Calculated properties

Within rev-vdW-DF2, a free-standing 2D crystal of GeS₄Sb₂ (bilayer, 180° twist, S on top of Sb) is found to have a unit cell dimension a of 3.849 Å, a nearest-neighbor distance averaged over all atoms of 2.657 Å, an out-of-plane distance between the outermost atoms of 22.81 Å and a vertical separation of the two layer centers of 12.78 Å. Within PBE+D3(BJ), a free-standing 2D crystal of S₂Ti (bilayer, 180° twist, S on top of Ti) is found to have a unit cell dimension a of 3.365 Å, a nearest-neighbor distance averaged over all atoms of 2.414 Å, an out-of-plane distance between the outermost atoms of 8.597 Å and a vertical separation of the two layer centers of 5.726 Å. Within r2SCAN meta-GGA, antifluorite Na2Se (Fm-3m) is found to have a unit cell dimension a of 6.770 Å, a theoretical density of 2.674 g/cm^3, a nearest-neighbor distance averaged over all atoms of 2.932 Å and an average distance from Na to its 4 nearest neighbors of 2.932 Å. Measurements on it find a = 6.809 Å (antifluorite) and a density of 2.62 g/cm³ (298 K). A free-standing 2D crystal of Sb₂SeTe₂ (bilayer, 180° twist, Te on top of Sb) was studied in PBE+D3(BJ), where its unit cell dimension a equals 4.162 Å, its nearest-neighbor distance averaged over all atoms equals 2.949 Å, its out-of-plane distance between the outermost atoms equals 17.28 Å and its vertical separation of the two layer centers equals 10.00 Å. Br₂Pb (P4₂/mnm, no. 136) was studied in DFT (PBE), where its unit cell dimension a equals 7.180 Å, its unit cell dimension c equals 4.621 Å, its theoretical density equals 5.116 g/cm^3, its nearest-neighbor distance averaged over all atoms equals 3.064 Å and its average distance from Br to its 3 nearest neighbors equals 3.064 Å. Experimentally, Br2Pb (Pnma) has a density of 6.68 g/cm³. Within r²SCAN+D3(BJ), a free-standing 2D crystal of S₂Ta (bilayer, parallel stacking, S over Ta) is found to have a unit cell dimension a of 3.367 Å, a nearest-neighbor distance averaged over all atoms of 2.466 Å, an out-of-plane distance between the outermost atoms of 9.102 Å and a vertical separation of the two layer centers of 6.063 Å. Within r2SCAN meta-GGA, GeHf (P6₃/mmc, no. 194) is found to have a unit cell dimension a of 3.803 Å, a unit cell dimension c of 6.596 Å, a theoretical density of 10.09 g/cm^3, a nearest-neighbor distance averaged over all atoms of 2.746 Å and an average distance from Hf to its 6 nearest neighbors of 2.746 Å. Within r²SCAN+D3(BJ), a free-standing 2D crystal of GaSe (bilayer, parallel stacking, Se over Ga) is found to have a unit cell dimension a of 3.753 Å, a nearest-neighbor distance averaged over all atoms of 2.444 Å, an out-of-plane distance between the outermost atoms of 12.77 Å and a vertical separation of the two layer centers of 8.020 Å. Within DFT (PBEsol), CoSiTi (Pnma, no. 62) is found to have a unit cell dimension a of 6.056 Å, a unit cell dimension b of 3.675 Å, a unit cell dimension c of 6.812 Å, a theoretical density of 5.910 g/cm^3, a nearest-neighbor distance averaged over all atoms of 2.369 Å and an average distance from Ti to its 16 nearest neighbors of 2.842 Å. Experimentally, it has a = 6.1 Å (powder, Guinier X-ray diffraction, on the paper's own axes). A sheet of WS2 was studied in PBE+D3(BJ), where its unit cell dimension a equals 3.158 Å, its nearest-neighbor distance averaged over all atoms equals 2.411 Å and its out-of-plane distance between the outermost atoms equals 3.155 Å. A free-standing 2D crystal of MoTe₂ (bilayer, 180° twist, Te on top of Mo) was studied in rev-vdW-DF2, where its unit cell dimension a equals 3.546 Å, its nearest-neighbor distance averaged over all atoms equals 2.737 Å, its out-of-plane distance between the outermost atoms equals 10.70 Å and its vertical separation of the two layer centers equals 7.063 Å. A sheet of Ga2SeS (two layers, turned 180°, S over Ga) was studied in PBE+D3(BJ), where its unit cell dimension a equals 3.679 Å, its nearest-neighbor distance averaged over all atoms equals 2.409 Å, its out-of-plane distance between the outermost atoms equals 12.60 Å and its vertical separation of the two layer centers equals 7.879 Å. Within rev-vdW-DF2, a sheet of WSeTe (two layers, parallel, Te over Se) is found to have a unit cell dimension a of 3.415 Å, a nearest-neighbor distance averaged over all atoms of 2.615 Å, an out-of-plane distance between the outermost atoms of 10.98 Å and a vertical separation of the two layer centers of 7.467 Å. A free-standing 2D crystal of Cl₂Co (bilayer, 0° twist, Cl atop Cl) was studied in rev-vdW-DF2, where its unit cell dimension a equals 3.472 Å, its nearest-neighbor distance averaged over all atoms equals 2.414 Å, its out-of-plane distance between the outermost atoms equals 8.932 Å and its vertical separation of the two layer centers equals 6.241 Å. Within PBE+D3(BJ), a sheet of SnO2 (two layers, turned 180°, O over Sn) is found to have a unit cell dimension a of 3.218 Å, a nearest-neighbor distance averaged over all atoms of 2.115 Å, an out-of-plane distance between the outermost atoms of 6.521 Å and a vertical separation of the two layer centers of 4.495 Å. Pd₃Pt₂ (Immm, no. 71) was studied in DFT (PBE), where its unit cell dimension a equals 2.785 Å, its unit cell dimension b equals 3.964 Å, its unit cell dimension c equals 13.93 Å, its theoretical density equals 15.33 g/cm^3, its nearest-neighbor distance averaged over all atoms equals 2.780 Å and its average distance from Pt to its 12 nearest neighbors equals 2.791 Å.